Calculated properties

formula, symmetry, case, method, remark, cell volume per atom [Å^3/atom], measured
SnVS4, "P2/m, #10", -, PBE+D3(BJ), not the ground state, 19.5, -
MnLiAs, "P4/nmm, #129", +1% uniaxial strain along [110], DFT-PBEsol, -, 14.4, -
Al4Se3S, "P-6m2, #187", -, PET-MAD-S 1.6+D3(BJ) (machine-learned potential), -, 24.1, -
Ti2CN, "R-3m, #166", +3% biaxial strain in the (0001) plane, DFT-PBE, -, 10.3, -
WGe2SiO8, "P3, #143", -, DFT-PBE, -, 20.6, -
ZnInCdNi, "P4mm, #99", -, DFT-PBEsol, -, 16.4, -
SnSi7, "P21/m, #11", -, DFT (LDA), -, 21.2, -
GaZn5, "P-6m2, #187", -3% uniaxial strain along [1-100], WC, -, 14.2, -
SnGeS4, "I-4, #82", +0.8% uniaxial strain along [100], MACE-MPA-0 (machine-learned potential), -, 27.4, -
SnSi5Ge6, "C2, #5", -2% biaxial strain in the (010) plane, PET-MAD-S 1.6 (machine-learned potential), -, 22.0, -
Au7Ag3Sn2Bi3, P3m1, at 3 GPa, optB88-vdW, -, 22.9, -
HgCdSTe, "P3m1, #156", +2% biaxial strain in the (0001) plane, r²SCAN+rVV10, -, 30.8, -
GaNi2Mg, "Fm-3m, #225", -, DFT (LDA), -, 12.1, -
InTiZrN, "P-6m2, #187", -, DFT-PBE, -, 16.1, -
Ta2O5, "I4/mmm, #139", -, MACE-MPA-0 (machine-learned potential), -, 19.0, Ta2O5 (Pmmm): volume 12.73 Å³/atom (diffraction)
rutile SnO2, -, -, DFT (r2SCAN), -, 12.1, volume 11.92 Å³/atom (diffraction)
Mn9SmMg2, "P63/mmc, #194", -, DFT-PBE, -, 14.7, -
TaNbO4, Cmmm, at 12 GPa, SevenNet-0 (machine-learned potential), -, 11.6, -
LuLaO3, "P3m1, #156", -0.75% uniaxial strain along [11-20], DFT-PBE, -, 14.9, -
TiSiO4, "Cmmm, #65", -2% biaxial strain in the (001) plane, DFT-PBE, -, 9.1, -
AgYTe2, "P-421m, #113", +2% uniaxial strain along [110], DFT-PBEsol, -, 28.4, -
TiTa2C3, "P-3m1, #164", -, DFT (r2SCAN), -, 10.8, -
MoWSe2Te2, "P3m1, #156", +0.75% uniaxial strain along [11-20], rev-vdW-DF2, -, 23.0, -
W3Re, Immm, -0.8% uniaxial strain along [010], DFT-PBEsol, -, 15.4, -